Calculated properties

We ran r2SCAN on rock-salt ZrN (Fm-3m) and found that its density of states within about 0.4 eV of the Fermi energy is 0.304 states/eV per atom.

When Ag_Cu in CuMnO2 (P-1, #2) (1-in-8 replacement) is calculated with LDA+U, the net magnetic moment of the simulation cell (spin only) is 0.001 μ_B and the max. atomic spin moment ms is 3.746 μ_B.

When ordered Hf0.5ZrTi0.5N (010) (Amm2, #38) (11.4 Å thick film) is calculated with PBEsol, the mean nearest-neighbor separation is 2.153 angstrom, the film thickness (nucleus to nucleus) is 10.43 angstrom and the minimum atomic pair distance r_min is 2.079 angstrom.

When LaRu2P2 (101) (I4/mmm, #139) (3.8 Å thick film) is calculated with PBE, the theoretical band gap is 0.0 eV. Measurements on bulk LaRu2P2 (I4/mmm) find a band gap of 0 eV (a metal, no gap).

We ran PET-MAD-S 1.6 (machine-learned potential) on Se_i (q = 0) in GeBiSbSe4 (R3m, #160) (supercell size: 28 atoms, reference: pure elements) (remark: doubtful: it includes the strain energy of another functional's geometry) and found that its formation energy E_f is 1.5 eV.

When ordered Ga0.5Al0.5Sb (11-20) (R3m, #160) (8.8 Å thick film) is calculated with HSE06, the conduction band minimum below the vacuum level is 3.8 eV.

When 4H-ZnS (P63mc) is calculated with HSE06, the theoretical largest energy gap near the Fermi level is 3.434 eV and the theoretical E_gap (HOMO-LUMO) is 3.434 eV. Experimentally, ZnS (P63mc) has a band gap of 3.85 eV (4H).

When an isolated sheet of ordered Hf0.5Zr0.5S2 (C2/m, #12) (2-layer slab) is calculated with PBE+D3(BJ), the conduction band minimum below the vacuum level is 5.3 eV.